At the PET-MAD-S 1.6 (machine-learned potential) level, antifluorite Li2Se shows a volume of 17.9 Å³/atom. In experiments on it, the volume is 18.05 Å³/atom (diffraction).

At the GGA-PBEsol level, Ta4NbWCN5 (space group Pm) shows a volume of 11.2 Å³/atom.